HSE06 gives Se substituting for F (2-fold site) in a sheet of PtOF₂ (1 out of 16) (remark: doubtful) an electron affinity of 6.82 eV.

r2SCAN gives Ti₂Ru (010) [No. 63] (thickness t = 13.2 Å) a surface energy of 2.56 J/m2.

HSE06 gives Te substituting for Sn in La₂Sn₂O₇ [No. 227] (1 out of 8) a lattice constant a of 10.74 Å, a mean distance from the doped site to its 6 nearest neighbours of 2.165 Å and a change in volume per atom of 1.056 %.

HSEsol predicts that neutral interstitial S in Rh₃S₈ [No. 148] (33 atoms per supercell) has a density of states within about 0.4 eV of the Fermi level of 0.264 states/eV per atom.

BLYP predicts that the (0001) surface of trigonal Te [P3121] (11.9 Å film) (remark: doubtful: it includes the strain energy of another functional's geometry) has a surface energy of 0.03 J/m2.

AM05 predicts that Ag substituting for Ti in TiCr₂ [No. 227] (with 25% silver) has a density of states within about 0.4 eV of the Fermi level of 1.034 states/eV per atom.

HSE06 gives Rb₂AuCuTe₂ [No. 12] a shortest distance between two atoms of 2.470 Å.

LDA predicts that a neutral Ca-on-Pt antisite (13-fold site) in Ba₂CaPt₇B₂ [No. 12] (relative to the pure elements, supercell of 36 atoms) (remark: doubtful: it includes the strain energy of another functional's geometry) has a formation energy of 1.31 eV.

r2SCAN predicts that Be2SnSiAs4 [I-4] has a mean electron effective mass of 0.30 m_e.

PBEsol+DMFT gives Nb₆AlGa [No. 200] a largest lasting moment of a d shell in the paramagnet of 0.179 μB, a largest instantaneous moment of a d shell of 1.739 μB and a mass enhancement of the quasiparticles of 1.131.

PBEsol predicts that the (11-20) surface of SrHgO2 [R-3m] (11.5 Å film) has an ionization energy of 4.44 eV.

PBEsol gives V₂MoGe₆ [No. 21] a volume of 14.4 Å³/atom.

SevenNet-l3i5 (machine-learned potential) predicts that B substituting for Si in HP-clinoenstatite MgSiO₃ (1 out of 8) has a substitution energy of 3.64 eV.

PBEsol gives a (010) slab of SrSn₂Se₃ (roughly 11 angstroms thick, using the ordered phase's crystallographic axes, outermost selenium atoms replaced by sulfur) a computed band gap of 0.88 eV.

r²SCAN+D4+SOC predicts that K₂AgAuTe₂ (112̄0) [No. 187] (thickness t = 4.7 Å) (remark: doubtful: it includes the strain energy of another functional's geometry) has a surface energy of 0.36 J/m2.

HSE06 predicts that a (112̄0) slab of KRhF₆ (approximately 8 Å thick, with Br on the outermost F sites) has an electron affinity of 5.57 eV.

PET-MAD-S 1.6 (machine-learned potential) gives MgHg₂SeTe₂ (010) [No. 8] (thickness t = 9.0 Å) a surface energy of 0.25 J/m2.

r2SCAN gives Ir₂B₃ [No. 194] a formation energy of -0.15 eV/atom.

r2SCAN predicts that Y₂ScCu₃ [No. 123] has a volume of 19.5 Å³/atom.

r2SCAN predicts that beta-RuP₄ has a volume of 15.6 Å³/atom. In experiments on it, the volume is 15.44 Å³/atom (diffraction).

optB88-vdW predicts that Ga₅AlP₄As₂ [No. 8] has a mean electron effective mass of 0.12 m_e.

r²SCAN+rVV10 predicts that Cr substituting for Al in gahnite (ZnAl₂O₄) (1 out of 8) has a substitution energy of 2.24 eV.

r2SCAN gives CrCoNi₂ [No. 123] (remark: doubtful) a volume of 10.9 Å³/atom.

HSE03 gives SrCaZnP₂ (100) [No. 36] (thickness t = 8.2 Å) an ionization energy of 3.89 eV.

PBEsol gives a neutral Pt monovacancy (site 3 of 4) in ZrTi₃Pt₄Si₄ [No. 6] (24 atoms per supercell) a density of states within about 0.4 eV of the Fermi level of 0.492 states/eV per atom.

r²SCAN+rVV10 predicts that a neutral S interstitial in CaCu3S3 [R-3] (28-atom cell) has a density of states within about 0.4 eV of the Fermi level of 0.542 states/eV per atom.

r2SCAN gives Ba substituting for Rb in RbKAuSb [No. 11] (1 out of 8) a lattice constant a of 6.324 Å, a lattice constant b of 6.628 Å, a lattice constant c of 7.032 Å, a mean distance from the doped site to its 15 nearest neighbours of 3.919 Å and a change in volume per atom of -1.680 %.

PET-OMat-S (machine-learned potential) predicts that the (110) surface of FePd2Au [P4/mmm] (3.9 Å film) has a surface energy of 1.46 J/m2.

r2SCAN gives K₄InBr₅ (001) [No. 87] (thickness t = 13.1 Å) an ionization energy of 5.11 eV.

r2SCAN predicts that a neutral Mg-on-In antisite in Mg₉In₄ [No. 87] (39 atoms per supercell) has a mean outward shift of the defect site's first shell of neighbours of -0.005 Å and a largest shift of a host atom of 0.082 Å.

HSE12s predicts that PtCu₂ (001) [No. 141] (thickness t = 5.6 Å) (remark: doubtful: it includes the strain energy of another functional's geometry) has a surface energy of 1.65 J/m2.

vdW-DF-cx gives the (010) surface of RuCoNi [Pmm2] (8.9 Å film) a work function of 4.65 eV.